Simulation summary

According to HLE17, Ba10SrLa in No. 139 has a calculated energy gap of 0.00 eV.
At the HSE06 hybrid DFT level, Cd2Be3S3Se2 in No. 44 shows a calculated energy gap of 2.77 eV.
According to HSE06 hybrid DFT, TiPdNiAu in I-4m2 has a calculated energy gap of 0.00 eV.
According to vdW-DF3-opt2, Ga4Sb3As in No. 156 has a calculated energy gap of 0.00 eV. When GaAs0.25Sb0.75 (alloy, F-43m) is measured, the band gap is 0.68 eV (polycrystal, 300 K, optical).
At the r²SCAN+rVV10 level, Cr2Ni in No. 69 shows a calculated energy gap of 0.00 eV.
According to HSE06 hybrid DFT, Cu2GaAlS4 in I-4 has a calculated energy gap of 2.61 eV.
According to evGW0@r²SCAN, Cs2KRbAu4Se4 in Imm2 has a calculated energy gap of 3.28 eV.
According to HSE03, ScNbMoGa in Cmm2 has a calculated energy gap of 0.00 eV.
At the SCAN level, ZrMoC in P31m (on the lattice of TiMoC) shows a calculated energy gap of 0.00 eV.
According to WC, C40 CrSi2 in P6222 (+1.5% uniaxial strain along [11-20]) has a calculated energy gap of 0.33 eV. When unstrained CrSi2 (C40 hexagonal, P6222) is measured, the band gap is 0.35 eV (indirect).
At the r²SCAN+D3(BJ)-ATM+SOC level, Ca4TaNbN6 in C2 shows a calculated energy gap of 1.15 eV.
According to DFT-LDA, Co2Si in No. 225 ((001) in-plane biaxial strain of -1%) has a calculated energy gap of 0.00 eV. Experimentally, unstrained Co2Si (Pnma) has a band gap of 0 eV (metallic, no gap).
According to DFT-LDA, NaTlSeTe in No. 24 has a calculated energy gap of 0.58 eV.
At the HSE06 hybrid DFT level, Cs2SnH6 in P-3m1 shows a calculated energy gap of 2.53 eV.
According to HSE06 hybrid DFT, Hg3ZnS2Te2 in No. 25 ((001) in-plane biaxial strain of -1.2%) has a calculated energy gap of 0.17 eV.
At the HSE06 hybrid DFT level, CsRbLi2I4 in Imm2 (-2% biaxial strain in the (100) plane) shows a calculated energy gap of 4.52 eV.
At the DSH level, Cs3RbCu2As2 in No. 6 shows a calculated energy gap of 2.07 eV.
At the GAM level, NiAs-type IrSn in P63/mmc shows a calculated energy gap of 0.00 eV.
At the GW (G0W0 from HSE06) level, Al2PAs in I-42d shows a calculated energy gap of 2.48 eV.
At the GW (G0W0 from r²SCAN) level, Al3BAs2P2 in No. 42 shows a calculated energy gap of 1.75 eV.
At the HSE06 hybrid DFT level, Ca2N2F in No. 15 ((001) in-plane biaxial strain of -2%) shows a calculated energy gap of 0.00 eV.
At the BEEF-vdW level, cubic GaN (biaxially strained by +3% in the (110) plane, cell otherwise fixed) shows a calculated energy gap of 1.05 eV. Experiment gives unstrained GaN (cubic, F-43m) a band gap of 3.3 eV.
At the optPBE-vdW level, SiSSe in No. 65 shows a calculated energy gap of 1.91 eV.
At the OFR2 level, AgAlSe2 in P3m1 shows a calculated energy gap of 1.17 eV. When AgAlSe2 (I-42d) is measured, the band gap is 2.55 eV.
At the HSE06 hybrid DFT level, HfMoS3Te in No. 156 ((0001) in-plane biaxial strain of +1.6%) shows a calculated energy gap of 0.00 eV.
According to r2SCAN meta-GGA, CsRb2InBr3Cl in No. 6 ((001) in-plane biaxial strain of +1.6%) has a calculated energy gap of 3.57 eV.
At the r2SCAN meta-GGA level, NaBaAs in No. 216 (constrained to the NaBaSb lattice) shows a calculated energy gap of 1.06 eV.
According to HSE06 hybrid DFT, MgMnPt2 in No. 65 has a calculated energy gap of 0.00 eV.
According to GW (G0W0 from PBEsol), B-type Sc2O3 has a calculated energy gap of 5.49 eV. Measurements on Sc2O3 (Ia-3) find a band gap of 6.0 eV (approximate).
At the HSE06+D3(BJ) level, AlOCl in No. 59 shows a calculated energy gap of 7.63 eV.
At the HSE06 hybrid DFT level, TiS2 in No. 29 (constrained to the HfS2 lattice) shows a calculated energy gap of 1.17 eV. When unstrained TiS2 (C6, P-3m1) is measured, the optical gap is 0.7 eV (298 K, Ti1+xS2, x near 0).
At the RS-DDH level, Na2ThP2 in No. 164 (uniaxial strain ∥ [0001]: +4.5%) shows a calculated energy gap of 1.98 eV.